## C8H6N2O2Te4 in P-1, +1.5% biaxial strain in the (010) plane
DFT (LDA) results
density of states within about 0.4 eV of the Fermi level: 0.102 states/eV per atom

## AlGaIn3Sb5 in Imm2, orthorhombic
DFT (r2SCAN) results
mean electron mass: 0.03 electron masses

## Sn3Cu7 in C2/m, monoclinic
DFT (LDA) results
density of states within about 0.2 eV of the Fermi level: 0.304 states/eV per atom

## C18H10Cl2O2S2 in P-1, at 8 GPa
DFT (LDA) results
calculated smallest direct gap: 1.000 eV
experimental value: C18H10Cl2O2S2 (P-1) at ambient pressure: optical gap 2.08 eV (295 K, optical spectroscopy)

## SnGeSSe3 in P21/m, monoclinic
DFT (LDA) results
remark: doubtful: it includes the strain energy of another functional's geometry
energy of formation: -0.3 eV per atom

## Ni2Ag2In5Bi in P3m1
hybrid DFT (HSE06) results
energy of formation: 0.0 eV per atom

## C5H4N2O3S2 in P-1, at 1 GPa
HSE06+D3(BJ) results
calculated smallest direct gap: 3.224 eV

## MoW3O12 in I4mm, tetragonal, +2.4% uniaxial strain along [100], other dimensions held
GW (G₀W₀@r2SCAN) results
onset of strong absorption (10 per μm): 2.243 eV
reflectance at 589 nm: 25.61 %
refractive index at 589 nm: 3.011
refractive index at 193 nm: 1.282
extinction coefficient at 193 nm: 1.109

## SrSiF in R-3m, rhombohedral
DFT (r2SCAN) results
bulk modulus: 65 GPa

## Ca3CrO6 in R3
DFT (r2SCAN) results
calculated band gap: 1.1 eV

## Sn3S5Se in P3m1
DFT (LDA) results
density of states within about 0.2 eV of the Fermi level: 0.088 states/eV per atom

## MoS2 in P-6m2, hexagonal
DFT (LDA) results
onset of strong absorption (10 per μm): 1.864 eV
reflectance at 589 nm: 42.08 %
refractive index at 589 nm: 4.599
refractive index at 193 nm: 1.488
extinction coefficient at 193 nm: 2.251
experimental value: MoS2 (molybdenite, P63/mmc): refractive index 4.7 (at 589.3 nm)

## Ti3TaZn2C2 in P3m1
PET-MAD-S 1.6 (machine-learned potential) results
remark: without LO-TO splitting
top optical phonon: 668 cm⁻¹

## MnN2Se2 in P-3m1, -1.5% biaxial strain in the (0001) plane
r2SCAN+rVV10 results
volume: 21 Å³ per atom

## ZnSc2 in I4/mmm, tetragonal, on the lattice of Sc2Ag
DFT (LDA) results
density of states within about 0.2 eV of the Fermi level: 1.470 states/eV per atom
mean Fermi velocity: 1.842 10⁵ m/s

## SrSO3 in P21/m, monoclinic
SevenNet-0 (machine-learned potential) results
volume: 15 Å³ per atom